DFT results

At the PET-OMat-S (machine-learned potential) level, CaGaAlS4 [Cmcm] shows a cell volume per atom of 23 A^3/atom.
At the r2SCAN+rVV10 level, GeS$_{2}$ [P4$_{2}$/nmc] shows a cell volume per atom of 22 A^3/atom. In experiments on GeS2 (I-42d), the volume is 22.88 Å³/atom (diffraction).
At the OFR2 level, CaAu$_{2}$Si$_{2}$ (calcium gold silicide) [I4/mmm] shows a cell volume per atom of 19 A^3/atom. When CaAu2Si2 (I4/mmm) is measured, the volume is 18.70 Å³/atom (diffraction).
At the WC level, Li$_{2}$Be$_{2}$PBi [P4mm] shows a cell volume per atom of 16 A^3/atom.
At the DFT (PBEsol) level, ordered Si$_{0.25}$Ge$_{0.75}$O$_{2}$ [P$\bar{4}$] (biaxial ε$_{∥}$ = +2.4%, (001) plane) shows a cell volume per atom of 16 A^3/atom.
According to DFT (r2SCAN), Ru$_{4}$Zn$_{2}$AlGe (ruthenium zinc aluminum germanide) [P4/mmm] has a cell volume per atom of 13 A^3/atom.
According to hybrid DFT (HSE06), MgMn2O3 [Immm] (remark: not the ground state) has a cell volume per atom of 10 A^3/atom.
According to DFT (r2SCAN), Ga5P2As3 [I-4m2] has a cell volume per atom of 22 A^3/atom.
According to OFR2, AgAuInAlS2Se2 [C2] has a cell volume per atom of 24 A^3/atom.
At the PET-OMat-S+D3(BJ) (machine-learned potential) level, Hg$_{2}$Te$_{2}$Se$_{3}$S [Cm] (biaxial ε$_{∥}$ = -1.5%, (001) plane) shows a cell volume per atom of 26 A^3/atom.
According to MS2, ZnSnP2 [P-4m2] (+1% biaxial strain in the (001) plane) has a cell volume per atom of 23 A^3/atom.
At the DFT (PBEsol) level, MgScNO [P4/mmm] shows a cell volume per atom of 10 A^3/atom.